Computed values

MACE-MPA-0 (machine-learned potential) gives tetragonal SrEu4Mg [P4/mmm] a mean atomic volume of 42.0 Å^3/atom.

rVV10 gives CH4N2Se [Pmc21] a mean atomic volume of 11.8 Å^3/atom.

HSE06 hybrid DFT predicts that orthorhombic VPtGa [Cmcm] has a mean atomic volume of 15.0 Å^3/atom.

r2SCAN+D3(BJ) predicts that triclinic C20H24N4O10 [P-1] (under an applied pressure of 1.5 GPa) (remark: doubtful: the cell isn't fully relaxed) has a mean atomic volume of 8.3 Å^3/atom. In the lab, C20H24N4O10 (P-1) at ambient pressure shows a volume of 9.40 Å³/atom (90 K, diffraction).